Calculated properties

Task: estimate the GGA-PBEsol result for MgZn3O4 in Pmm2 (at 20 GPa) (remark: without LO-TO splitting).
Answer: maximum zone-center phonon frequency (no LO-TO splitting) 671 cm⁻¹

Task: estimate the r2SCAN meta-GGA result for Ba3ZrTi2O9 in P4mm (at 15 GPa).
Answer: average volume per atom 12.6 Å3/atom

Q: What does HSE06@PBE give for InGaAl2P4 in Pmm2?
A: The computed direct band gap is 2.280 eV.

Task: estimate the GGA-PBEsol result for ZrVW in Imma (ε_biax = +1.2% in the (010) plane).
Answer: density of states within about 0.2 eV of the Fermi energy 1.240 states/eV per atom

Task: estimate the GGA-PBEsol result for Sn₃SrNb₂O₉ in P-3m1.
Answer: heat of formation -2.12 eV atom⁻¹

Task: estimate the rSCAN result for SnGeSb4Se8 in P2/m.
Answer: density of states within about 0.4 eV of the Fermi energy 0.384 states/eV per atom

Task: estimate the WC result for InVO₃ in R3c.
Answer: density of states within about 0.2 eV of the Fermi energy 0.604 states/eV per atom, spin polarization P close to the Fermi level 96.51 % and maximum spin magnetic moment on a single atom 1.606 μB

Q: What does r2SCAN meta-GGA give for L12 Pt₃Sn (external pressure of 2 GPa)?
A: The average volume per atom is 16.2 Å3/atom.
Measurements on Pt3Sn (Pm-3m) at ambient pressure find a volume of 16.00 Å³/atom (diffraction).